Computed values

boron nitride (BN), Si$_\text{B}$ defect in a sheet, 1-in-16 replacement / DFT (PBE) / lattice parameter a: 2.523 Å / height difference Δz between the highest and lowest atoms: 1.169 Å / ⟨d⟩ from the doped site to its 3 NNs: 1.722 Å / relative change in area per atom: 0.953 %
epsilon-triiron nitride / DFT (PBEsol) / lattice parameter a: 4.579 Å / length of lattice vector c: 4.264 Å [measured: a = 4.698, c = 4.379 Å (siderazot)]
monoclinic Ga$_3$Sn (Cm), Zn$_\text{Ga}$ defect (site 1 of 3), 1-in-24 replacement / DFT (PBEsol) / lattice parameter a: 7.618 Å / unit-cell parameter b: 5.058 Å / length of lattice vector c: 4.489 Å / ⟨d⟩ from the doped site to its 7 NNs: 2.729 Å / change in cell volume per atom: -0.437 %
InGaAl2Sb4 (#8) / DFT (PBEsol) / lattice parameter a: 14.61 Å / unit-cell parameter b: 4.414 Å / length of lattice vector c: 7.648 Å / ρ: 4.961 g/cc / average nearest-neighbour interatomic distance: 2.672 Å / β angle of the conventional unit cell: 100.0 °
orthorhombic CdInGaO$_4$ (Imma) / DFT (PBE) / lattice parameter a: 6.282 Å / unit-cell parameter b: 6.498 Å / length of lattice vector c: 9.051 Å
orthorhombic ScHO$_2$ (Cmc2$_1$) / r²SCAN+D3(BJ) / lattice parameter a: 3.249 Å / unit-cell parameter b: 12.78 Å / length of lattice vector c: 4.033 Å
rock-salt SnAs (Fm-3m), P substituting for As, 1 in 16 / DFT (PBE) / lattice parameter a: 5.795 Å / ⟨d⟩ from the doped site to its 6 NNs: 2.842 Å / change in cell volume per atom: -0.679 %
trigonal SnSi$_5$ (P3m1), B$_\text{Si}$ defect (site 1 of 5), 1-in-20 replacement / DFT (PBE) / lattice parameter a: 3.922 Å / length of lattice vector c: 9.824 Å / ⟨d⟩ from the doped site to its 4 NNs: 2.188 Å / change in cell volume per atom: -4.119 %
trigonal ordered CdS$_{0.5}$Se$_{0.5}$ (P3m1), In$_\text{Cd}$ defect (next to 3 S and 1 Se), 1-in-18 replacement / DFT (PBEsol) / lattice parameter a: 4.232 Å / length of lattice vector c: 6.898 Å / ⟨d⟩ from the doped site to its 4 NNs: 2.581 Å / change in cell volume per atom: 0.986 %
monoclinic PdSeS (P2$_1$/c) / rev-vdW-DF2 / lattice parameter a: 5.655 Å / unit-cell parameter b: 5.750 Å / length of lattice vector c: 7.457 Å
trigonal PbSi$_5$Ge$_6$ (P3m1), As$_\text{Ge}$ defect (site 2 of 6), 1-in-18 replacement / DFT (PBE) / lattice parameter a: 4.028 Å / length of lattice vector c: 20.20 Å / ⟨d⟩ from the doped site to its 4 NNs: 2.488 Å / change in cell volume per atom: 0.172 %
B2 ruthenium monoaluminide (Pm$\bar{3}$m) / DFT (PBEsol) / lattice parameter a: 2.977 Å [measured: a = 2.992 Å (quoted from Fleischer et al.)]
PdTe2 (Pa-3) / DFT (PBE) / lattice parameter a: 6.690 Å / ρ: 8.021 g/cc / average nearest-neighbour interatomic distance: 2.767 Å / shortest interatomic distance: 2.767 Å [measured: PdTe2 (Cd(OH)2 (C6) type, P-3m1): density = 8.3 g/cm³ (single crystal, X-ray density)]
tetragonal Ti$_6$InAlC$_2$ (P4/mmm), Zn$_\text{Al}$ defect, 1-in-4 replacement / DFT (PBEsol) / lattice parameter a: 4.167 Å / length of lattice vector c: 8.328 Å / ⟨d⟩ from the doped site to its 12 NNs: 2.902 Å / change in cell volume per atom: -0.183 %
TiWAl4 (Amm2) / DFT (PBEsol) / lattice parameter a: 4.023 Å / unit-cell parameter b: 3.819 Å / length of lattice vector c: 11.86 Å / ρ: 6.192 g/cc / average nearest-neighbour interatomic distance: 2.671 Å / shortest interatomic distance: 2.652 Å
monoclinic MgCu$_2$SnSe$_4$ (C2/m) / DFT (PBE) / lattice parameter a: 12.69 Å / unit-cell parameter b: 3.767 Å / length of lattice vector c: 7.071 Å / ρ: 5.776 g/cc / average nearest-neighbour interatomic distance: 2.596 Å / β angle of the conventional unit cell: 94.73 ° [measured: MgCu2SnSe4 (tetragonal, I-42m): density = 5.188 g/cm³ (polycrystal, directly measured)]
tetragonal Cs$_2$LiInCl$_4$ (P4mm), Te$_\text{Cl}$ defect (next to 1 Li), 1-in-16 replacement / DFT (PBEsol) / lattice parameter a: 4.921 Å / length of lattice vector c: 11.42 Å / average distance from the impurity site to its closest neighbour: 2.788 Å / change in cell volume per atom: 1.348 %
monoclinic Al$_6$Sb$_4$AsP (P2), Ge$_\text{Sb}$ defect (site 1 of 2), 1-in-8 replacement / DFT (PBE) / lattice parameter a: 5.952 Å / unit-cell parameter b: 5.954 Å / length of lattice vector c: 9.563 Å / ⟨d⟩ from the doped site to its 4 NNs: 2.490 Å / change in cell volume per atom: -1.846 %
Ti2VC3 (Immm) / DFT (PBEsol) / lattice parameter a: 2.990 Å / unit-cell parameter b: 4.232 Å / length of lattice vector c: 8.987 Å / ρ: 5.337 g/cc / average nearest-neighbour interatomic distance: 2.104 Å / shortest interatomic distance: 2.091 Å
α-cesium hydrogen fluoride, O$_\text{F}$ defect, 1-in-16 replacement / DFT (PBEsol) / lattice parameter a: 6.126 Å / length of lattice vector c: 7.663 Å / average distance from the impurity site to its closest neighbour: 1.090 Å / change in cell volume per atom: 0.376 %
trigonal MgCd$_2$Zn$_3$O$_6$ (P3m1), In$_\text{Cd}$ defect (site 2 of 2), 1-in-6 replacement / DFT (LDA) / lattice parameter a: 3.298 Å / length of lattice vector c: 16.30 Å / ⟨d⟩ from the doped site to its 4 NNs: 2.063 Å / change in cell volume per atom: 0.289 %
tetragonal MoSiC$_2$ (P$\bar{4}$m2), Sb$_\text{Mo}$ defect, 1-in-8 replacement / DFT (PBE) / lattice parameter a: 3.142 Å / length of lattice vector c: 4.861 Å / ⟨d⟩ from the doped site to its 4 NNs: 2.191 Å / change in cell volume per atom: 1.090 %
tetragonal Y$_2$PtZn (P4/mmm), Ga$_\text{Zn}$ defect, dopant: Ga, 10% / DFT (r2SCAN) / lattice parameter a: 3.535 Å / length of lattice vector c: 6.993 Å / ⟨d⟩ from the doped site to its 14 NNs: 3.285 Å / change in cell volume per atom: -0.183 %
1T-PtSe2 (P-3m1) / rVV10 / lattice parameter a: 3.834 Å / length of lattice vector c: 5.163 Å / ρ: 8.917 g/cc / average nearest-neighbour interatomic distance: 2.578 Å / mean layer spacing: 5.163 Å [measured: a = 3.732, c = 5.072 Å (CdI2 type), density = 9.53 g/cm³]
trigonal ordered MoS$_{1.5}$Se$_{0.5}$ (P$\bar{3}$m1) / PBE+D3(BJ) / lattice parameter a: 3.179 Å / length of lattice vector c: 24.48 Å
monoclinic ordered Sn$_{0.25}$Si$_{0.75}$O$_2$ (C2) / DFT (PBE) / lattice parameter a: 7.331 Å / unit-cell parameter b: 7.301 Å / length of lattice vector c: 7.341 Å
Au2Bi (Fd-3m) / DFT (r2SCAN) / lattice parameter a: 8.030 Å [measured: a = 7.958 Å (maldonite (Cu2Mg type), 298 K, X-ray diffraction)]
NbPO5 (P4/nmm) / DFT (PBEsol) / lattice parameter a: 6.445 Å / length of lattice vector c: 4.060 Å
trigonal In$_4$Al$_2$AsSb$_5$ (P3m1), Se$_\text{Sb}$ defect (site 1 of 5), 1-in-15 replacement / DFT (PBE) / lattice parameter a: 4.545 Å / length of lattice vector c: 22.20 Å / ⟨d⟩ from the doped site to its 4 NNs: 2.747 Å / change in cell volume per atom: -0.252 %
trigonal Co$_2$NiSi$_6$ (P$\bar{3}$m1) / DFT (PBEsol) / lattice parameter a: 3.782 Å / length of lattice vector c: 9.212 Å / ρ: 5.021 g/cc / average nearest-neighbour interatomic distance: 2.289 Å / shortest interatomic distance: 2.269 Å
WHfO4 (Pmmm) / DFT (PBEsol) / lattice parameter a: 3.029 Å / unit-cell parameter b: 6.837 Å / length of lattice vector c: 6.858 Å / ρ: 9.971 g/cc / average nearest-neighbour interatomic distance: 2.023 Å / shortest interatomic distance: 1.989 Å
Fe3Pt, (111) film, about 11 Å thick / DFT (PBEsol) / lattice parameter a: 5.185 Å / average nearest-neighbour interatomic distance: 2.577 Å / height difference Δz between the highest and lowest atoms: 8.509 Å